Simulation summary

Hf4S5SeTe2 (#156), 2 GPa / r²SCAN+D3(BJ) / calculated electronic band gap 0.00 eV
FeVO4-II, applied [010]–[001] shear of +0.75% / DFT (PBEsol) / highest spin magnetic moment among all atomic sites 3.847 Bohr magnetons / strain energy 0.130 meV per atom / τ_shear 0.470 GPa; vs experiment: unstrained FeVO4 (P-1): ordered moment = 4.51 μB (for Fe, the largest of three sites, along the ellipse's major axis, at 2 K, by neutron diffraction)
Sc2Ge2Te5 (#164) / GW (G₀W₀@PBE) / calculated electronic band gap 1.13 eV
RhSi (P21/c), -3.6% uniaxial strain along [001], other dimensions held / DFT (PBE) / mean NN distance 2.395 Å / shortest Si–neighbor distance in the first coordination shell 2.395 Å / maximum first-shell bond length around silicon 2.819 Å
ScInN2 (#12), +0.8% biaxial strain parallel to (001) / PET-OMAD-S (machine-learned potential) / strain energy 1.774 meV per atom / mean biaxial stress (tension positive) 2.975 GPa
Ti2Nb3Mo3 (#25), +1.2% biaxial strain parallel to (010) / r2SCAN meta-GGA / lattice constant a 4.494 Å / b lattice parameter 4.579 Å / c 6.527 Å / mass density 8.188 g/cm3 / mean NN distance 2.762 Å / shortest Nb–neighbor distance in the first coordination shell 2.736 Å
IrNi3Si4 (#6) / PET-OMat-S (machine-learned potential) / G_VRH 74.03 GPa / Young's modulus E in the Hill approximation 194.8 GPa / Poisson's ratio (Hill) 0.316 / longitudinal sound speed in the polycrystalline material 5.946 km/s / S-wave velocity of the polycrystalline material 3.087 km/s / elastic-constant Debye temperature T_D 439.2 K
Cd5HgTe6 (#12) / DFT (PBE) (remark: without LO-TO splitting) / highest optical phonon frequency at Γ 171 cm^-1
GeSi2N4 (#6), uniaxial strain ∥ [100]: -1.5% / DFT (PBEsol) / lattice constant a 7.642 Å / b lattice parameter 2.972 Å / c 7.780 Å / mass density 3.983 g/cm3 / mean NN distance 1.751 Å / shortest Ge–neighbor distance in the first coordination shell 1.792 Å
Pb2SiSe4 (#14), +0.75% biaxial strain parallel to (001) / HSE06@PBE / calculated electronic band gap 2.11 eV
Mg2SnBr6, sheet, -0.8% biaxial strain in its plane / HSE03 / EA 3.17 eV
TaW2N3 (#164) / DFT (PBE) / density of states within about 0.2 eV of the Fermi energy 0.482 states/eV per atom
Sb2GaP2As (Cm) / AM05 / heat of formation 0.10 eV/atom
In2Al2S3Se (Pm), +0.75% biaxial strain in the (010) plane / GW (G₀W₀@PBE) / calculated electronic band gap 2.09 eV
TiNbO4 (I-4m2), -0.8% biaxial strain in the (001) plane / DFT (PBEsol) / density of states within about 0.2 eV of the Fermi energy 0.619 states/eV per atom / degree of spin polarisation around E_F 70.36 % / highest spin magnetic moment among all atomic sites 0.349 Bohr magnetons
2H-SiC, initially wurtzite / GFN1-xTB (tight binding) / G_VRH 132.9 GPa / Young's modulus E in the Hill approximation 327.2 GPa / energy difference ΔE with respect to the P-6m2 phase -375.1 meV per atom / Poisson's ratio (Hill) 0.231 / Vickers hardness predicted by an empirical model 20.07 GPa; vs experiment: SiC (phase not stated): shear modulus = 192 GPa, Vickers hardness = 2600 kgf/mm²; SiC (α (6H), P63mc): Young's modulus = 450 GPa; SiC (α, P63mc): Poisson's ratio = 0.14 (ceramic, sintered)